Calculated properties

Crystal & Symmetry & System & lab value & Method & Remark & Result \\
\hline
NiPtAl & I4mm & - & - & GGA-PBEsol & - & bulk modulus K 207 GPa \\
Mg$_2$ZnO$_3$ & I4/mmm & - & - & PBE+D3(BJ) & - & theoretical lowest direct band-gap energy E$_{dir}$ 3.347 eV \\
K4H3Cl & Pm-3m & - & - & GGA-PBEsol & doubtful & hole effective mass (harmonic mean over directions) 1.678 m_0 \\
B1 PbTe & - & - & highest zone-centre phonon 25.81 cm⁻¹ (rocksalt, single crystal, 100 K, inelastic neutron scattering) & GGA-PBEsol & without LO-TO splitting & highest Γ-point phonon frequency 42 cm⁻¹ \\
wurtzite LiI & - & - & - & PBE+D3(BJ) & doubtful: it includes the strain energy of another functional's geometry & E − E$_{rocksalt}$ 32.31 meV/atom \\
anduoite (RuAs$_2$) & - & biaxial ε$_∥$ = -1%, (001) plane & unstrained RuAs2 (Pnnm): band gap 0.69 eV (powder, temperature-dependent resistivity) & GW (G₀W₀@PBEsol) & - & theoretical band gap 0.76 eV \\
HgZnTe$_2$ & P3m1 & - & - & PET-OMAD-S (machine-learned potential) & - & G$_H$ 15.74 GPa; polycrystalline Young's modulus (Hill) 42.11 GPa; elastic stiffness coefficient c$_{11}$ 63.42 GPa; elastic stiffness coefficient c$_{12}$ 35.28 GPa; elastic stiffness coefficient c$_{13}$ 27.99 GPa; elastic stiffness coefficient c$_{33}$ 80.32 GPa \\
SrGaSnH & P3m1 & - & volume 22.59 Å³/atom (diffraction) & GGA-PBEsol & - & volume 21.2 Å³/atom \\
NaAlGa & P4/nmm & - & - & GGA-PBEsol & - & volume 21.3 Å³/atom \\
3C-SiC & F-43m & -0.8% uniaxial strain along [110] & unstrained SiC (β (cubic), F-43m): bulk modulus 224 GPa & GGA-PBEsol & - & bulk modulus K 227 GPa \\
Nb2CAs MAX phase & P63/mmc & - & - & MACE-MPA-0 (machine-learned potential) & - & volume 14.6 Å³/atom \\
zinc-blende AlP & F-43m & - & - & LAK & - & volume 20.8 Å³/atom \\
In$_3$P$_2$Sb & Imm2 & - & - & PET-OMat-S (machine-learned potential) & - & G$_H$ 26.48 GPa; polycrystalline Young's modulus (Hill) 67.23 GPa; Poisson's ratio (Voigt–Reuss–Hill average) 0.269; hardness (Vickers, empirical estimate) 3.998 GPa; aggregate compressional wave velocity V$_P$ 4.114 km/s; transverse acoustic velocity v$_T$ in polycrystalline form 2.311 km/s \\
α-Ti & - & pressure: 4.5 GPa & - & r²SCAN & - & out-of-plane (c-axis) ρλ product 10.15 10⁻¹⁶ Ω m² \\
CoAgAl$_3$ & P3m1 & - & - & PET-OMat-S (machine-learned potential) & - & volume 15.6 Å³/atom \\
rocksalt SrSe & Fm$\bar{3}$m & biaxial ε$_∥$ = -3%, (001) plane & unstrained SrSe (NaCl structure, Fm-3m): band gap 3.81 eV (2 K, indirect, X-Gamma) & HSE06@PBE & - & theoretical band gap 2.92 eV \\